DFT results

Task: estimate the PBEsol result for the Ag-Cu compound Ag$_{3}$Cu$_{5}$ [P2/m] (remark: doubtful: the k-mesh, or the interpolation on it, may be too coarse).
Answer: density of states within about 0.2 eV of the Fermi level 0.292 states/eV per atom

Task: estimate the LDA result for TeAsI [C2/m] (remark: doubtful: it includes the strain energy of another functional's geometry).
Answer: formation energy -0.27 eV/atom

Q: What does HSE06 give for hafnium niobium nitride (HfNbN) [P4/nmm]?
A: The volume is 14.0 Å³/atom.

In experiments on Ga (Cmcm), the volume is 18.68 Å³/atom (257 K, diffraction).
Task: estimate the PET-MAD-S 1.6 (machine-learned potential) result for Ga (elemental gallium) [Pm-3n].
Answer: volume 18.4 Å³/atom

Task: estimate the B1WC result for HfSeTe [I2$_{1}$2$_{1}$2$_{1}$].
Answer: onset of strong absorption (10 per μm) 2.697 eV, reflectance at 589 nm 21.80 %, refractive index at 589 nm 2.752, extinction coefficient at 589 nm 0.000, refractive index at 193 nm 1.701 and extinction coefficient at 193 nm 1.566

Q: What does BEEF-vdW give for copper telluride (Cu$_{3}$Te$_{2}$) [Cmcm]?
A: The theoretical band gap is 0.00 eV.

Task: estimate the PBEsol result for scandium uranium copper silicide (ScU$_{3}$Cu$_{8}$Si$_{8}$) [I4mm].
Answer: lattice constant a 5.590 Å, lattice constant c 19.21 Å, density 8.256 g/cm³, mean distance to the nearest neighbour 2.442 Å, shortest distance from Cu to its first shell of neighbours 2.254 Å and longest distance from Cu to its first shell of neighbours 2.372 Å

Q: What does HISS give for MnGeN$_{2}$ (manganese germanium nitride) [P6$_{3}$/mmc]?
A: The bulk modulus is 215 GPa.

Q: What does LDA give for KNaTlPO$_{4}$ [I-4] (remark: doubtful: it includes the strain energy of another functional's geometry)?
A: The formation energy is -2.12 eV/atom.

Task: estimate the vdW-DF3-opt2 result for the Ta-W-Ir compound Ta$_{2}$W$_{2}$Ir [I4/mmm].
Answer: theoretical band gap 0.00 eV

Task: estimate the r2SCAN result for rock salt tantalum(IV) carbide [Fm-3m] (under biaxial strain of +1.6% in the (001) plane).
Answer: density of states within about 0.2 eV of the Fermi level 0.306 states/eV per atom, mean Fermi velocity 9.891 10⁵ m/s and mean in-plane stress, positive in tension 12.59 GPa

Task: estimate the PBEsol result for HfZrGe$_{2}$O$_{8}$ [P-42m].
Answer: formation energy -2.45 eV/atom

Q: What does LDA give for Ta$_{2}$MoGe$_{2}$Si$_{4}$ [C2] (under 6 GPa)?
A: The density of states within about 0.2 eV of the Fermi level is 0.316 states/eV per atom.

Task: estimate the PET-OMAD-S (machine-learned potential) result for calcium gallium oxide (Ca$_{2}$Ga$_{2}$O$_{5}$) [Ima2].
Answer: volume 12.0 Å³/atom

In experiments on UAu2 (P6/mmm), the ordered moment is 1 μB (for U, 2 K, magnetometry and neutron diffraction).
Task: estimate the WC result for UAu2 [Cmcm].
Answer: density of states within about 0.2 eV of the Fermi level 2.663 states/eV per atom, spin polarisation near the Fermi level 72.91 % and largest spin moment on one atom 2.174 μB

Task: estimate the PET-OMat-S (machine-learned potential) result for MgAlAsSe [R3m].
Answer: bulk modulus 54 GPa

Task: estimate the HSE06 result for the Pu-Ga compound PuGa$_{3}$ [Pm-3m] (remark: doubtful: the result may have an error that comes from the set-up or the analysis).
Answer: largest spin moment on one atom 5.230 μB

In experiments on unstrained Si3N4 (c (cubic), Fd-3m), the band gap is 4.8 eV.
Q: What does LDA give for gamma-trisilicon tetranitride (uniaxial strain ∥ [110]: +0.8%)?
A: The theoretical band gap is 3.15 eV.

Task: estimate the r2SCAN result for BiF$_{3}$ (bismuth(III) fluoride) [P6$_{3}$/mmc].
Answer: hole mass (harmonic mean over directions) 1.667 m_e and median energy of the optical transitions 8.250 eV

Q: What does TASK give for iron bismuth telluride (FeBiTe) [P2$_{1}$/c]?
A: The theoretical smallest direct gap is 0.651 eV.

Q: What does HSE06 give for Cs$_{2}$PbF$_{2}$Br$_{2}$Cl$_{2}$ [Fmmm]?
A: The formation energy is -1.71 eV/atom.

Task: estimate the BEEF-vdW result for tungsten molybdenum nitride (W$_{5}$MoN$_{6}$) [P3m1] (under biaxial strain of -2% in the (0001) plane).
Answer: density of states within about 0.4 eV of the Fermi level 0.671 states/eV per atom, energy relative to the unstrained cell 13.88 meV/atom and mean in-plane stress, positive in tension -9.496 GPa

Q: What does r2SCAN give for CrRu2ZnN [P4/mmm]?
A: The transverse speed of sound in a polycrystal is 3.647 km/s and the elastic Debye temperature is 522.4 K.

Q: What does optPBE-vdW give for HfTaSi [P-62m] (on the lattice of HfMoSi)?
A: The density of states within about 0.2 eV of the Fermi level is 0.908 states/eV per atom.

Q: What does PET-MAD-S 1.6 (machine-learned potential) give for orthorhombic dibismuth triselenide (+0.75% [010]/[001] shear strain)?
A: The energy relative to the unstrained cell is 0.105 meV/atom and the shear stress is 0.139 GPa.

Q: What does SevenNet-l3i5 (machine-learned potential) give for barium lead iridium germanide (BaPbIrGe$_{2}$) [I4mm] (remark: without LO-TO splitting)?
A: The highest zone-center phonon is 192 cm-1.

Task: estimate the PBEsol result for the Nb-Mo-Ag-Cu compound Nb$_{2}$Mo$_{2}$AgCu$_{3}$ [P4mm] (+1.6% biaxial strain in (001), no Poisson relaxation).
Answer: density of states within about 0.2 eV of the Fermi level 0.774 states/eV per atom, energy relative to the unstrained cell 9.012 meV/atom and mean in-plane stress, positive in tension 6.177 GPa

Q: What does HSE06 give for CoN (cobalt mononitride) [P6$_{3}$mc]?
A: The density of states within about 0.2 eV of the Fermi level is 0.383 states/eV per atom and the mean Fermi velocity is 7.120 10⁵ m/s.

Task: estimate the mBEEF result for hafnium molybdenum arsenide (Hf$_{2}$MoAs$_{6}$) [C222] (in the Nb$_{2}$MoAs$_{6}$ lattice).
Answer: density of states within about 0.2 eV of the Fermi level 0.601 states/eV per atom

Q: What does AM05 give for Cd5Cu [P4/mmm]?
A: The density of states within about 0.2 eV of the Fermi level is 0.344 states/eV per atom.

Q: What does MACE-MPA-0 (machine-learned potential) give for cerium iridium cobalt silicide (CeIrCoSi$_{2}$) [F222]?
A: The bulk modulus is 144 GPa.

Task: estimate the r2SCAN result for SrCaAsN [Cmcm] (on the lattice of SrCaAuN).
Answer: theoretical band gap 0.00 eV